Calculated properties

Compound	Symmetry	System	Theory	Atomic volume [Å3/atom]	measured
TaW7	No. 65	-	PBEsol	15.9	-
Fe2Co2Ni3	No. 65	-	PBEsol	10.7	-
alpha-Zr	-	-	SevenNet-0 (machine-learned potential)	23.5	volume = 23.28 Å³/atom (diffraction)
Pt4Si	No. 129	-	PBEsol	15.1	-
Rb2InBiI6	No. 146	-	PBEsol	46.5	-
CeFeSi	No. 129	(001) plane strained biaxially by +2.25%	PBEsol	18.0	-
Mg3SnSSe3	No. 8	-	MACE-MPA-0 (machine-learned potential)	22.1	-
NbMoO5	No. 129	-	r2SCAN	14.0	-
Y4Ga3Sn	No. 25	-	optPBE-vdW	25.1	-
Zr2VS4Te2	No. 8	-	rev-vdW-DF2	24.3	-
stannite Cu2ZnGeSe4	I-42m	-1% biaxial strain in the (100) plane	HSE06	21.9	unstrained Cu2ZnGeSe4 (I-42m): volume = 21.73 Å³/atom (diffraction)
La2Rh4PdAs3	P-4m2	-	r2SCAN	18.6	-